1. Cs3AuO [Pm-3m]: DFT-LDA atomic volume 34.9 Å3/atom [measured: Cs3AuO (P63/mmc): volume = 37.49 Å³/atom (diffraction)]
2. La4S4TeSe [C2/m]: HSE atomic volume 34.6 Å3/atom
3. MgP4 [P21/c]: BEEF-vdW atomic volume 20.0 Å3/atom [measured: volume = 19.46 Å³/atom (diffraction)]
4. LaIrGa3 [I4mm]: SCAN (remark: doubtful: it includes the strain energy of another functional's geometry) formation enthalpy -0.80 eV per atom
5. trigonal BaSi2, at 4 GPa: r²SCAN phonon-limited in-plane resistivity ρab at 300 K 21.48 μΩ·cm, ρph(300 K) along c 42.23 μΩ·cm, λ 0.393, mean free path of electrons at 300 K 8.808 nm
6. Cs2BeO2 [I4/mmm]: r²SCAN atomic volume 24.4 Å3/atom
7. hexagonal NbB2: PBEsol+DMFT largest paramagnetic-state d-shell local moment at long times 0.055 Bohr magnetons, maximum short-time (τ = 0) d-shell moment 1.677 Bohr magnetons, QP mass enhancement 1.061
8. HfRh2Co [P4/mmm]: HSE lowest q = 0 optical phonon frequency ν_opt (minus sign if imaginary) 136.2 cm⁻¹